First-principles data

potassium beryllium phosphide (K4BeP2) (#166) was studied in PBE+D3(BJ), where its calculated band gap equals 1.13 eV. Experimentally, F3KNi (Pm-3m) has a band gap of 6.2 eV (cubic perovskite, approximate value). perovskite F3KNi (#221) was studied in HSEsol (remark: doubtful), where its calculated band gap equals 0.00 eV. TaNbO5 (Pmm2) was studied in r²SCAN, where its calculated band gap equals 2.43 eV. Within PBE0@PBE, MoSSe3W (#156) (uniaxially strained by +1.6% along [11-20]) is found to have a calculated band gap of 1.55 eV. Pt3SSe7Sn (#156) ((0001) plane strained biaxially by +2.4%) was studied in PBE, where its calculated band gap equals 0.00 eV. In the lab, unstrained O3SnZn (R-3) shows an optical gap of 3.7 eV (at an unstated temperature, by optical absorption). ilmenite O3SnZn ((0001) plane strained biaxially by +3%) was studied in HSE06, where its calculated band gap equals 2.79 eV. the Ta-Nb-Ru compound TaNb2Ru3 (#123) ((100) plane strained biaxially by -2.4%) was studied in r²SCAN, where its calculated band gap equals 0.00 eV. Within PBE0@PBE, GeHfO8Si2 (#156) is found to have a calculated band gap of 6.68 eV.